DFT results

According to LDA, ordered AuGe0.5Si0.5S2 (Fmm2, #42) has a harmonic mean of the directional hole effective masses of 0.483 m_e.
According to AM05, AuNi3 (Pm-3m) (remark: without LO-TO splitting) has an ω_max(Γ) of 258 cm^-1.
At the r2SCAN+D3(BJ) level, Bi2TlO4F (C2/m, #12) (lattice fixed to that of Bi2InO4F) shows a minimum optical phonon frequency ω_min at the Γ point (imaginary modes negative) of 58.93 cm^-1, a mean clamped-ion dielectric constant of 5.953 and a long-wavelength index of refraction (isotropic average) of 2.440.
At the LDA level, MnIr2Al3 (P4/mmm) shows a D(E) averaged from about 0.2 eV below to about 0.2 eV above EF of 0.467 states/eV per atom, a spin polarization near EF of -71.65 % and a maximum local spin moment of 1.466 μB.
At the LDA level, GeSb2Se4 (R-3m, #166) (remark: without LO-TO splitting) shows an ω_max(Γ) of 210 cm^-1.
At the BLYP level, Nb2Ru (I4/mmm) shows a D(E) averaged from about 0.2 eV below to about 0.2 eV above EF of 1.042 states/eV per atom, an average vF of 3.758 10⁵ m/s, a free-carrier plasma energy averaged over all directions of 5.312 eV, an in-plane Drude plasma frequency of 5.560 eV, a Drude plasma energy ħω_p along the c axis of 4.776 eV and a (ρλ)_avg over directions of 8.858 10⁻¹⁶ Ω m².
At the GGA-PBEsol level, ordered PbSe0.8Te0.2 (R-3m, #166) (under biaxial strain of -2% in the (0001) plane) shows a ΔE vs. the undeformed cell of 5.369 meV atom⁻¹ and an average in-plane normal stress (+ tensile, − compressive) of -1.488 GPa.
At the SevenNet-0 (machine-learned potential) level, Mg2InSbN4 (Pmn21) shows a shear modulus (VRH average) of 54.16 GPa, a VRH Young's modulus of 141.1 GPa, a ν_VRH of 0.302, a polycrystalline longitudinal elastic wave velocity vl of 6.247 km/s, a polycrystalline shear wave velocity of 3.325 km/s and a θD^el of 454.0 K.
At the WC level, MgZr2Rh3 (P4/mmm, #123) shows a D(E) averaged from about 0.2 eV below to about 0.2 eV above EF of 0.606 states/eV per atom.
At the LDA level, ordered Cd0.8Zn0.2S0.6Se0.4 (Imm2, #44) shows an electron band mass of 0.09 m_e.
At the r²SCAN level, Fe2Al3 (P-3m1, #164) (remark: not the ground state) shows an average volume per atom of 15 Å^3/atom.
At the HSE06 level, PdGa (Pnma, #62) (lattice fixed to that of PdSn) shows a calculated band gap of 0.0 eV.
According to MACE-MPA-0 (machine-learned potential), Mg3Ni4Pd2Sb3 (Imm2) has a polycrystalline shear wave velocity of 1.878 km/s and a θD^el of 251.8 K.
According to MACE-MPA-0 (machine-learned potential), Pt2Cu5Ni (I4/mmm, #139) has an average volume per atom of 13 Å^3/atom.
At the SevenNet-0 (machine-learned potential) level, RbRhO2 (R-3m) (remark: without LO-TO splitting) shows an ω_max(Γ) of 406 cm^-1.
According to WC, wurtzite ZnS has an average volume per atom of 19 Å^3/atom. Experiment gives it a volume of 19.81 Å³/atom (diffraction).